Calculated properties

With DFT-PBEsol, we obtain for Li6CoSb2 (P-62m) a V/N of 17 Å^3/atom. With SevenNet-0 (machine-learned potential), we obtain for Sn₅STe₄ (I4/mmm, No. 139) (under 1.5 GPa pressure) a V/N of 30 Å^3/atom. When MnZn3 (Pm-3m) is measured, the volume is 14.38 Å³/atom (diffraction). Calculations on MnZn3 (P4/mmm) with DFT-PBE yield a V/N of 14 Å^3/atom. Experiment gives Cs (Im-3m) a volume of 110.45 Å³/atom (5 K, diffraction). With DFT-PBE, we obtain for Cs (P6₃/mmc, No. 194) a V/N of 117 Å^3/atom.